We ran r2SCAN meta-GGA on Li4Pd3As (No. 139) and found that its net magnetization is 0.00 Bohr magnetons per atom. We ran r²SCAN+rVV10 on Sr3MoO5 (P4/mmm) and found that its largest atom-resolved magnetic moment is 0.80 Bohr magnetons, its Js is 0.00 T, its absolute spin polarisation at the Fermi level is 0.00 % and its energy advantage of parallel spin alignment over the best alternative arrangement is -92.8 meV per magnetic atom. When LiBiS2 (No. 227) is calculated with r2SCAN meta-GGA, the net magnetization is 0.00 Bohr magnetons per atom. When NaBi3Se4 (No. 221) is calculated with r²SCAN+rVV10, the net magnetization is 0.00 Bohr magnetons per atom. We ran first-order quasi-harmonic phonons in HSE06 (with r²SCAN's k-mesh correction) on LiTi2N3 (Immm) and found that its vibrationally corrected HSE06 volume V at T = 300 K is 9.32 Å3/atom and its absolute ratio of negative- to positive-Grüneisen mode contributions to thermal expansion at 300 K (HSE06) is 0.00 %. We ran r2SCAN meta-GGA on Be2GeS4 (No. 82) and found that its B0 is 67 GPa. We ran r²SCAN+rVV10 on Be3Te5 (No. 134) and found that its E_f is -0.29 eV atom⁻¹. When Be2AlPSe2 (No. 36) is calculated with HSE06 hybrid DFT, the E_f is -0.84 eV atom⁻¹. When Cu3Zn2Ga (Pmma) is calculated with r2SCAN meta-GGA, the B0 is 130 GPa. When NiBeP (No. 62) is calculated with r2SCAN meta-GGA, the E_f is -0.29 eV atom⁻¹. We ran r2SCAN meta-GGA on the (100) face of MoO3 (No. 197) (remark: may be polar) and found that its γ_surf is 1.54 J/m2. When W3O5(PO4)2 (P21/c) is calculated with r²SCAN+rVV10, the E_f is -2.34 eV atom⁻¹. When Si3O6At (No. 12) is calculated with r2SCAN meta-GGA, the ρ is 3.29 g/cm^3 and the energy above the convex hull of competing phases is 37 meV atom⁻¹. We ran HSE06 hybrid DFT on HfTiNb4O8N4 (No. 12) and found that its calculated direct band gap is 3.17 eV, its calculated SOC-corrected band gap is 3.17 eV, its ρ is 5.41 g/cm^3 and its energy above the convex hull of competing phases is 80 meV atom⁻¹. When Tl2AgAl3Si3O12 (No. 9) is calculated with r2SCAN meta-GGA, the aa component of the lattice thermal conductivity tensor at 300 K (BTE with r2SCAN force constants) is 1.30 W/m·K, the BTE-calculated b-direction phonon thermal conductivity κph at 300 K in r2SCAN is 1.17 W/m·K, the r2SCAN BTE lattice thermal conductivity along c at 300 K is 1.17 W/m·K, the Λ50 at 300 K (phonon BTE, r2SCAN) is 2.8 nm, the lattice contribution to the thermal conductivity at 300 K (directional average, single isotope per element, r2SCAN + BTE) is 1.21 W/m·K and the four-phonon contribution to the total scattering rate of heat-carrying phonons at 300 K (BTE, r2SCAN) is 21.6 %. We ran HSE06 with spin-orbit coupling where it matters, over all directions on ScSbTe2I2 (No. 12) (carriers: electrons) and found that its electron band mass is 0.50 m₀. We ran r2SCAN meta-GGA on Li5SbO5 (C2/m) and found that its ρ is 3.59 g/cm^3, its energy above the convex hull of competing phases is 31 meV atom⁻¹ and its cohesive energy per atom is 4.23 eV atom⁻¹. We ran BSE on r²SCAN on NbNOF6 (No. 146) and found that its X-ray linear dichroism (XLD) at the oxygen K edge is 15.69 Mb and its energy of the first O K-edge peak below the conduction band minimum (BSE) is 8.4 eV. We ran r2SCAN meta-GGA on hexagonal diamond Si (P63/mmc) and found that its volume is 20.2 Å3/atom. When Si (Fd-3m) is measured, the volume is 20.02 Å³/atom (300 K, diffraction). When Mg4RhPd6As6 (No. 229) (spin-orbit: if heavy) is calculated with isotropic Eliashberg theory in r²SCAN, the superconducting critical temperature Tc from the isotropic Eliashberg equations is 0.9 K. We ran HSE06+D3 on (SF3)(BF4) (No. 81) and found that its E_f is -2.29 eV atom⁻¹. Measurements on (SF3)(BF4) (phase not stated) find a formation enthalpy of -2025 kJ/mol (298 K). We ran HSE06 hybrid DFT on Ba5Hf2W2O15 (No. 164) and found that its calculated Eg is 4.64 eV. When the (101) surface of LiTl2IrO6 (P21/c) is calculated with r2SCAN meta-GGA, the workfunction is 4.99 eV. When Ti2Ta3C4O (No. 166) is calculated with r2SCAN meta-GGA, the ρ is 10.88 g/cm^3, the energy above the convex hull of competing phases is 39 meV atom⁻¹, the cohesive energy per atom is 7.84 eV atom⁻¹ and the total DOS at the Fermi energy is 0.38 per eV per atom.